[the study of adsorption in HSE06 (starting from r²SCAN's structures)] BaAl2ThO6 (P-1), (001) surface: Ead of F using HSE06 = 2.36 eV
[DFT (r2SCAN)] Co7Ti4Ge4 (#227): maximum on-site magnetic moment = 1.13 μ_B, μ_0M_s = 0.31 T, absolute value of the spin polarization at EF = 100 %, energy advantage of parallel spin alignment over the best alternative arrangement = -4 meV per magnetic atom
[DFT (r2SCAN)] Zr3V3N (Fd-3m): enthalpy of formation = -0.58 eV/atom
[DFT (r2SCAN)] Ni5ZnTe2 (I4/mmm): shear modulus G = 22 GPa, Young's modulus E = 54 GPa
[DFT (r2SCAN)] Sn3ZrO8 (#47): bulk modulus B = 208 GPa
[DFT (r2SCAN)] MnP-type NiGe: V/N = 13.3 A^3/atom; vs observed: volume 13.40 Å³/atom (diffraction)
[DFT (LDA)] HfSc3C2 (#164): mass density = 5.80 g cm⁻³, formation energy ΔEcp relative to the most competing phases = 32 meV atom⁻¹, total density of states (TDOS) at EF = 0.74 per eV per atom
[r²SCAN+rVV10] SrN2O6 (#14), (102) slab: surface energy per unit area = 0.28 J m⁻²
[r²SCAN+rVV10] LuKO2 (#194): enthalpy of formation = -3.07 eV/atom
[r²SCAN+rVV10] SrLaMgFeO6 (P21/m): maximum on-site magnetic moment = 2.31 μ_B, μ_0M_s = 0.00 T, energy advantage of parallel spin alignment over the best alternative arrangement = -18 meV per magnetic atom
[DFT (r2SCAN)] Fe4GeAs3Te4 (#1): enthalpy of formation = -0.06 eV/atom
[DFT (r2SCAN)] Zn8Pt3Ta19 (#8), (100) slab: surface energy per unit area = 2.28 J m⁻²
[DFT (r2SCAN)] MnCr2C2 (#62): enthalpy of formation = 0.01 eV/atom
[DFT (r2SCAN)] Cu6BaSi2 (#63), (112) slab: surface energy per unit area = 1.18 J m⁻²
[DFT (r2SCAN)] Nb2LaO6 (#12): shear modulus G = 61 GPa, Young's modulus E = 159 GPa
[r²SCAN+U] Ni13FeO14 (C2/m), neutral Ni vacancy: vacancy-induced Δμ_tot = 2 μ_B
[DFT (r2SCAN)] KMoO4H (#19): V/N = 15.3 A^3/atom
[r²SCANh] Ga9In9AuCu17O36 (#156): calculated energy gap = 1.60 eV
[DFT (r2SCAN)] L10-ordered GaMn, (101) slab: electron work function = 4.54 eV
[DFT (r2SCAN)] TaAlO3 (#8), (010) slab: surface energy per unit area = 2.16 J m⁻²
[r²SCAN+rVV10] SrPb4Bi5Cu5O10Se5 (P4/n), (001) surface: valence band maximum below the vacuum level = 2.14 eV
[DFT (r2SCAN)] ZrSnO4 (P2/c): weighted surface energy γ̄ (Wulff shape) = 1.39 J m⁻², dominant facet family's share of the equilibrium crystal shape (ECS) area = 31 %, flatness of the equilibrium crystal habit = 1.07, crystal elongation from the Wulff construction = 1.06, ECS sphericity = 0.93, formation energy E_f of 5 nm NPs = -2.630 eV/atom
[r²SCAN+rVV10] Al7Ga6MoSb6As7Se (#1): mass density = 4.72 g cm⁻³, formation energy ΔEcp relative to the most competing phases = 188 meV atom⁻¹, crystal binding energy relative to isolated atoms = 3.51 eV/atom
[HSEsol] ordered Mg0.4Cd0.2Zn0.4Se (#44): calculated energy gap = 2.35 eV
[DFT (r2SCAN)] MoTi4B2HTe (#127): crystal elongation from the Wulff construction = 1, flatness of the equilibrium crystal habit = 2.77, dominant facet family's share of the equilibrium crystal shape (ECS) area = 56 %, weighted surface energy γ̄ (Wulff shape) = 1.25 J m⁻², formation energy E_f of 5 nm NPs = -0.445 eV/atom, ECS sphericity = 0.79
[r²SCAN+rVV10] LiZnGaAs2 (P-4m2): mass density = 5.06 g cm⁻³, formation energy ΔEcp relative to the most competing phases = 75 meV atom⁻¹, crystal binding energy relative to isolated atoms = 2.96 eV/atom
[DFT (r2SCAN)] Ir2ScSi2 (#139), (116) slab: electron work function = 4.38 eV
[r²SCAN+rVV10] NiCu3Te8 (#164): crystal elongation from the Wulff construction = 1
[DFT (r2SCAN)] Zr5ThC5N (#11), (001) slab: electron work function = 2.25 eV
[r²SCAN+D4] GeTeO4 (#11): enthalpy of formation = -1.41 eV/atom
[G0W0 with spin-orbit coupling] OsSbSe (P21/c): calculated energy gap = 1.36 eV
[DFT (r2SCAN)] Al3Fe2 (#139): degree of current spin polarization (negative when minority-spin dominated) = 0.00 %, minimum plasma energy ħω_p over all directions = 1.66 eV, maximum plasma frequency over all directions = 3.44 eV, ρ × λ = 16.7 10⁻¹⁶ Ω m², (ρλ)_min (best transport axis) = 12.7 10⁻¹⁶ Ω m², ρ0λ along the worst transport axis = 43.9 10⁻¹⁶ Ω m²